lanthanum zirconium oxide (La2Zr2O7) (C2/m, #12)
functional: r²SCAN
compression modulus: 99 GPa
measured: La2Zr2O7 (Fd-3m): bulk modulus = 168 GPa (powder, synchrotron XRD in a diamond anvil cell)

intermetallic HfTaZn2 (P4/mmm, #123)
functional: PET-OMat-S (machine-learned potential)
compression modulus: 125 GPa